First-principles data

| crystal | symmetry | system | theory | remark | result | experiment |
|---|---|---|---|---|---|---|
| K₈SeS₃ | Pm3̄m, No. 221 | - | PBE | - | compression modulus 18 GPa | - |
| Co₂Li | P6₃/mmc, No. 194 | Ni on the Co site (site 1 of 2), Ni doping level: 4.17% | r2SCAN | - | DOS within ~0.4 eV of EF 0.682 states/eV per atom; electron spin polarization in an energy window around EF -64.10 %; total magnetic moment per cell 39.35 μ_B; highest spin moment of any atom 1.952 μ_B | - |
| tetragonal bismuth chloride oxide | P4/nmm, No. 129 | ultrathin sheet, 2L | HSE06@PBE | - | calculated Eg 3.67 eV | BiOCl (P4/nmm): band gap = 3.21 eV (undoped) |
| In2GaAlAs3P | Cm | (010) surface, 10.3 Å film | PBEsol | - | surface energy 0.67 J m-2 | - |
| GaRhNb₂ | Pmmm, No. 47 | - | PBEsol | - | a-axis length 2.820 angstrom; b 4.075 angstrom; c lattice constant 5.411 angstrom; density 9.574 g/cm³; mean nearest-neighbour distance 2.688 angstrom; minimum distance between any two atoms 2.671 angstrom | - |
| Al₂InN₃ | P2₁, No. 4 | Sn on the In site, 1 of 4 replaced | HSE06 | - | calculated widest DOS gap near the Fermi level EF 2.065 eV; calculated energy gap between occupied and unoccupied states 0.000 eV | - |
| Zr₇HfC₅N₃ | Cm, No. 8 | - | r2SCAN+rVV10 | doubtful: it includes the strain energy of another functional's geometry | ΔHf -1.52 eV/atom | - |
| SnSiO₄ | Cmmm, No. 65 | - | PBE | - | compression modulus 222 GPa | - |
| rock salt calcium telluride | - | - | HSEsol | - | calculated widest DOS gap near the Fermi level EF 2.324 eV; calculated energy gap between occupied and unoccupied states 2.324 eV | optical gap = 4.1 eV |
| InTe | P-6m2 | sheet, 1 layer | PBE+D3(BJ) | - | ionisation energy 5.46 eV | - |
| Mg₄AsCl₅ | P6̄2m, No. 189 | - | r2SCAN | - | ΔHf -1.68 eV/atom | - |
| RbCs₂ | Fmmm, No. 69 | (010) slab, t_film = 7.5 Å | PBEsol | - | mean nearest-neighbour distance 5.003 angstrom; separation of the film's two opposite outermost atomic planes 3.976 angstrom; minimum distance between any two atoms 4.862 angstrom | - |
| Ga₄In₂Au₃ | P3̄m1, No. 164 | (0001) slab, t_film = 10.8 Å | PBE | - | E_vac − EF 3.95 eV | - |
| NiCo₂TiSi₅ | Imm2, No. 44 | neutral missing Ti atom, vs. pure elements, 36 atoms/cell | r2SCAN+rVV10 | doubtful: it includes the strain energy of another functional's geometry | E_f 3.03 eV | - |
| ε-indium monoselenide | - | ultrathin sheet, 1-layer | r2SCAN+rVV10 | - | ionisation energy 6.32 eV | - |
| ZrSeTe | P3m1, No. 156 | neutral native Se interstitial, 27-atom supercell | PBE+D3(BJ) | - | DOS within ~0.4 eV of EF 0.367 states/eV per atom | - |
| CaSrBr₄ | R3̄m, No. 166 | (112̄0) slab, t_film = 7.8 Å | PBE | - | calculated Eg 3.45 eV | - |
| zinc telluride | - | (101̄0) slab, ca. 11 Å thick | HSE06 | - | calculated minimum direct band gap 2.578 eV | - |
| Hf3TiS8 | P-3m1 | sheet, 3 layers | LDA | - | CBM depth below vacuum 5.87 eV | - |
| α-mercurous molybdate | - | ultrathin sheet, 1-layer | LDA | - | ionisation energy 6.84 eV | - |
| ZnWO4 | P2/c | (010) surface, 11.6 Å film | PBE | - | ionisation energy 7.24 eV | - |
| tetragonal Ni₂BaAs₂ | - | (100) slab, t_film = 6.2 Å | PBEsol | doubtful: it includes the strain energy of another functional's geometry | surface energy 1.11 J m-2 | - |
| rock salt zirconium nitride | Fm3̄m, No. 225 | neutral native N interstitial, 32-atom supercell | PBEsol | - | largest atomic shift in the host crystal 0.299 angstrom | - |
| ZrHf₂S₄Te₂ | - | neutral missing Hf atom in a sheet, 36-atom supercell | PBEsol | - | ionisation energy 5.66 eV | - |